{"compound": "Rb₆MnO₄", "space_group": "P6₃mc", "method": "PET-OMat-S (machine-learned potential)", "remark": "not the ground state", "V/N [Å3/atom]": 23.0}
{"compound": "HfVN₂", "space_group": "P4/mmm", "method": "DFT (PBE)", "remark": "doubtful", "V/N [Å3/atom]": 10.7}
{"compound": "CdSiNSb", "space_group": "P3m1", "system": "at p = 0.5 GPa", "method": "PBE+D3(BJ)", "V/N [Å3/atom]": 20.7}
{"compound": "Zr₄CoPt₃Si₄", "space_group": "Pm", "method": "DFT (PBE)", "V/N [Å3/atom]": 16.1}
{"compound": "Cd₂HgSe₃", "space_group": "P3m1", "method": "DFT (PBEsol)", "V/N [Å3/atom]": 28.5}
{"compound": "Pd₂HgAg", "space_group": "C2/m", "system": "-2% isotropic strain within the (010) plane", "method": "DFT (PBEsol)", "V/N [Å3/atom]": 16.0}
{"compound": "PbSn₂SSe₂", "space_group": "P3̄m1", "system": "-3.6% isotropic strain within the (112̄0) plane", "method": "optB86b-vdW", "V/N [Å3/atom]": 25.6}
{"compound": "TaVO₅", "space_group": "Pmc2₁", "method": "DFT (PBE)", "V/N [Å3/atom]": 16.0, "observed": "TaVO5 (Pnma): volume = 16.19 Å³/atom (diffraction)"}
{"compound": "Cu₂PbGeS₄", "space_group": "I4̄", "system": "-2.4% isotropic strain within the (001) plane", "method": "PET-MAD-S 1.6 (machine-learned potential)", "V/N [Å3/atom]": 21.4}
{"compound": "RuCoNi2Al4", "space_group": "R-3m", "method": "DFT (PBE)", "V/N [Å3/atom]": 12.4}
{"compound": "SnSi2", "space_group": "Fm-3m", "method": "MACE-MPA-0 (machine-learned potential)", "V/N [Å3/atom]": 22.4}
{"compound": "zinc-blende AlP", "space_group": "F-43m", "method": "RPBE+D4", "V/N [Å3/atom]": 19.9}
{"compound": "B₂PAs", "space_group": "Pm", "method": "GFN1-xTB (tight binding)", "V/N [Å3/atom]": 12.5}
{"compound": "rock-salt vanadium nitride", "space_group": "Fm3̄m", "method": "WC", "V/N [Å3/atom]": 8.6, "observed": "volume = 8.82 Å³/atom (293 K, diffraction)"}
{"compound": "InAlS₃", "space_group": "R3c", "system": "+2% isotropic strain within the (0001) plane", "method": "SevenNet-0 (machine-learned potential)", "V/N [Å3/atom]": 20.3}
{"compound": "AuSi₄", "space_group": "Ccce", "system": "at p = 5 GPa", "method": "PET-OMat-S (machine-learned potential)", "V/N [Å3/atom]": 15.7}
{"compound": "Li₂HfMoO₆", "space_group": "R3", "method": "AM05", "V/N [Å3/atom]": 11.3}
{"compound": "SiC (silicon carbide)", "space_group": "R3̄m", "method": "rev-vdW-DF2", "V/N [Å3/atom]": 11.4, "observed": "SiC (R3m): volume = 10.35 Å³/atom (diffraction)"}
{"compound": "Hf₂NbN₃", "space_group": "I4/mmm", "system": "ε_[001] = -2.4%, uniaxial", "method": "DFT (PBEsol)", "V/N [Å3/atom]": 10.9}
{"compound": "cubic PbHfO3", "space_group": "Pm-3m", "method": "DFT (PBE)", "V/N [Å3/atom]": 14.5, "observed": "PbHfO3 (Pbam): volume = 14.10 Å³/atom (100 K, diffraction)"}
{"compound": "SbB₅P₆", "space_group": "Amm2", "method": "GFN1-xTB (tight binding)", "V/N [Å3/atom]": 17.1}
{"compound": "Ni₃Cu₃Sn₂", "space_group": "Pmm2", "method": "DFT (PBEsol)", "V/N [Å3/atom]": 13.0}
{"compound": "ordered Mg₀.₁₂₅Zn₀.₈₇₅O", "space_group": "Pm", "method": "rigid-ion Morse (force field)", "V/N [Å3/atom]": 11.7}
{"compound": "Mo4SeS7", "space_group": "Cm", "system": "+0.75% biaxial strain in the (001) plane", "method": "PBE+D3(BJ)", "V/N [Å3/atom]": 17.8}